Calculated properties

Q: What does PBEsol+D3 give for a neutral N vacancy (4-fold site) in Al3NP2 [P3m1] (36-atom cell, from the pure elements) (remark: doubtful: it includes the strain energy of another functional's geometry)?
A: The formation energy is 3.6 eV.

When LiMnO2 (Pmmn) is measured, the ordered moment is 3.69 μB (for Mn, 11 K, neutron powder diffraction).
Task: estimate the BLYP result for LiMnO2 [Fddd].
Answer: largest spin moment on one atom 3.334 μB

Q: What does DFT-r2SCAN give for ordered MgS₀.₇₅Te₀.₂₅ [P4̄m2]?
A: The computed band gap is 2.2 eV.

Task: estimate the DFT-r2SCAN result for a (010)-oriented surface of MgSc₅Se₆ [C2/m] (17.2 Å film).
Answer: density of states within about 0.2 eV of the Fermi level 0.544 states/eV per atom

Q: What does MACE-MPA-0 (machine-learned potential) give for La3CSb [Pm-3m]?
A: The bulk modulus is 57 GPa.

Task: estimate the r2SCAN+rVV10 result for 2H-WTe2 [P63/mmc].
Answer: lattice constant a 3.539 Å and lattice constant c 14.21 Å

Task: estimate the DFT-PBEsol result for a neutral V_N center (site 5 of 5) in GaAl₅N₅P [Cm] (36-atom cell, from the pure elements).
Answer: formation energy 4.9 eV

Task: estimate the DFT-r2SCAN result for a neutral V_Ge center in Ti₃Ge [Pm3̄n] (32-atom cell).
Answer: mean outward shift of the defect site's first shell of neighbours 0.028 Å and largest shift of a host atom 0.047 Å